Calculated properties

According to DFT-PBEsol, CdCo3O4 [Cm] (remark: not the ground state) has a mass per unit volume of 6.094 g/cm3, a mean nearest-neighbour distance of 1.947 Å, a lattice constant a of 10.65 Å, a lattice parameter b of 6.442 Å, a c lattice constant of 7.643 Å and an angle β between the conventional lattice vectors a and c of 132.8 degrees.
According to DFT (r2SCAN), NaCl-type KBr has a mass per unit volume of 2.739 g/cm3, a mean nearest-neighbour distance of 3.304 Å, a lattice constant a of 6.608 Å and a mean distance between the potassium site and the 6 closest atoms of 3.304 Å. As measured, it has a density of 2.7 g/cm³ (298 K) and a = 6.578 Å (NaCl structure, x-ray diffraction).
According to DFT-PBEsol, GaSb [R-3m] has a mass per unit volume of 5.518 g/cm3, a mean nearest-neighbour distance of 2.559 Å, a lattice constant a of 4.330 Å, a c lattice constant of 21.29 Å and a mean distance between the antimony site and the 4 closest atoms of 2.701 Å. Experimentally, GaSb (cubic, F-43m) has a density of 5.61 g/cm³.
According to DFT-PBEsol, Tl2InScF6 [Fm-3m] has a mass per unit volume of 6.136 g/cm3, a mean nearest-neighbour distance of 2.298 Å, a lattice constant a of 9.040 Å and a mean distance between the scandium site and the 6 closest atoms of 2.007 Å.
At the DFT-PBEsol level, NbTa3 [P4/mmm] shows a mass per unit volume of 14.97 g/cm3, a mean nearest-neighbour distance of 2.840 Å, a lattice constant a of 4.632 Å, a c lattice constant of 3.286 Å and a mean distance between the tantalum site and the 8 closest atoms of 2.840 Å.
At the DFT-PBEsol level, SnTe2 [I-42d] shows a mass per unit volume of 5.764 g/cm3, a mean nearest-neighbour distance of 2.780 Å, a lattice constant a of 6.021 Å, a c lattice constant of 11.88 Å and a mean distance between the tellurium site and the 2 closest atoms of 2.780 Å.
According to DFT-PBEsol, HfMoN2 [Pmmn] has a mass per unit volume of 11.94 g/cm3, a mean nearest-neighbour distance of 2.177 Å, a lattice constant a of 2.981 Å, a lattice parameter b of 5.522 Å, a c lattice constant of 5.110 Å and a mean distance between the molybdenum site and the 6 closest atoms of 2.163 Å.
According to DFT-PBE, AgHgO [P4/mmm] has a mass per unit volume of 9.533 g/cm3, a mean nearest-neighbour distance of 2.290 Å, a lattice constant a of 3.622 Å, a c lattice constant of 4.308 Å and a mean distance between the mercury site and the 4 closest atoms of 2.561 Å.
According to DFT-PBEsol, AuNi6Al [P4/mmm] has a mass per unit volume of 10.42 g/cm3, a mean nearest-neighbour distance of 2.491 Å, a lattice constant a of 3.583 Å, a c lattice constant of 7.151 Å and a mean distance between the gold site and the 12 closest atoms of 2.569 Å.
At the DFT-PBE level, Zn3SeTe2 [Imm2] shows a mass per unit volume of 5.347 g/cm3, a mean nearest-neighbour distance of 2.554 Å, a lattice constant a of 4.274 Å, a lattice parameter b of 12.80 Å, a c lattice constant of 6.019 Å and a mean distance between the zinc site and the 4 closest atoms of 2.614 Å.
At the DFT-PBE level, TiVO4 [Imm2] shows a mass per unit volume of 3.960 g/cm3, a mean nearest-neighbour distance of 1.908 Å, a lattice constant a of 3.689 Å, a lattice parameter b of 3.838 Å, a c lattice constant of 9.642 Å and a min. NN distance for V of 1.887 Å.
According to DFT-PBEsol, La2CrFeO6 [R-3] (remark: doubtful) has a mass per unit volume of 7.308 g/cm3, a mean nearest-neighbour distance of 2.016 Å, a lattice constant a of 5.406 Å, a c lattice constant of 12.97 Å and a mean distance between the iron site and the 6 closest atoms of 1.926 Å.
According to DFT-PBEsol, Li2AgIn [F-43m] has a mass per unit volume of 5.771 g/cm3, a mean nearest-neighbour distance of 2.806 Å, a lattice constant a of 6.481 Å and a mean distance between the silver site and the 8 closest atoms of 2.806 Å. When it is measured, a = 6.572 Å (diffraction).
At the DFT-PBEsol level, Ni4SiGe3 [Pm] shows a mass per unit volume of 7.799 g/cm3, a mean nearest-neighbour distance of 2.310 Å, a lattice constant a of 5.299 Å, a lattice parameter b of 3.395 Å, a c lattice constant of 5.689 Å and an angle β between the conventional lattice vectors a and c of 90.07 degrees.
According to DFT-PBE, TaHf2 [Fd-3m] has a mass per unit volume of 14.10 g/cm3, a mean nearest-neighbour distance of 2.981 Å, a lattice constant a of 7.972 Å and a mean distance between the hafnium site and the 6 closest atoms of 2.819 Å.
At the DFT (r2SCAN) level, W2Mo2Ge3Si5 [Amm2] shows a mass per unit volume of 9.053 g/cm3, a mean nearest-neighbour distance of 2.605 Å, a lattice constant a of 9.195 Å, a lattice parameter b of 4.605 Å, a c lattice constant of 7.952 Å and a mean distance between the tungsten site and the 10 closest atoms of 2.646 Å.
According to DFT (r2SCAN), Al4PAs3 [Cm] has a mass per unit volume of 3.393 g/cm3, a mean nearest-neighbour distance of 2.416 Å, a lattice constant a of 14.75 Å, a lattice parameter b of 3.969 Å, a c lattice constant of 6.872 Å and an angle β between the conventional lattice vectors a and c of 117.8 degrees.
At the DFT-PBE level, GeO2 [C2/c] shows a mass per unit volume of 3.486 g/cm3, a mean nearest-neighbour distance of 1.751 Å, a lattice constant a of 9.228 Å, a lattice parameter b of 5.070 Å, a c lattice constant of 9.284 Å and an angle β between the conventional lattice vectors a and c of 113.4 degrees. Experiment gives GeO2 (α) a density of 6.239 g/cm³.
At the DFT-PBE level, HfNb3 [P4/mmm] shows a mass per unit volume of 9.884 g/cm3, a mean nearest-neighbour distance of 2.881 Å, a lattice constant a of 3.339 Å, a c lattice constant of 6.890 Å and a mean distance between the niobium site and the 12 closest atoms of 3.033 Å.
At the r2SCAN+D3(BJ) level, Hg4Ga4SSe7 [P3m1] shows a mass per unit volume of 6.974 g/cm3, a mean nearest-neighbour distance of 2.571 Å, a lattice constant a of 3.720 Å, a c lattice constant of 33.10 Å and a mean distance between the mercury site and the 4 closest atoms of 2.746 Å.
According to DFT-PBE, SiGe9 [Cm] has a mass per unit volume of 4.804 g/cm3, a mean nearest-neighbour distance of 2.470 Å, a lattice constant a of 13.45 Å, a lattice parameter b of 4.058 Å, a c lattice constant of 9.929 Å and an angle β between the conventional lattice vectors a and c of 119.5 degrees.
According to DFT-PBEsol, HgPbSe2 [P4/mmm] has a mass per unit volume of 9.167 g/cm3, a mean nearest-neighbour distance of 2.937 Å, a lattice constant a of 4.177 Å, a c lattice constant of 5.874 Å and a mean distance between the selenium site and the 6 closest atoms of 2.948 Å.
At the DFT-PBEsol level, TaWCN [P4/mmm] shows a mass per unit volume of 15.54 g/cm3, a mean nearest-neighbour distance of 2.163 Å, a lattice constant a of 3.106 Å, a c lattice constant of 4.327 Å and a mean distance between the tungsten site and the 6 closest atoms of 2.185 Å.
According to DFT-PBEsol, Fe [Fm-3m] (remark: doubtful) has a mass per unit volume of 9.412 g/cm3, a mean nearest-neighbour distance of 2.406 Å, a lattice constant a of 3.403 Å and a mean distance between the iron site and the 12 closest atoms of 2.406 Å. When Fe (Fm-3m) is measured, a = 3.591 Å (γ, fcc, 295 K). When Fe (bcc, Im-3m) is measured, the density is 7.874 g/cm³ (293 K).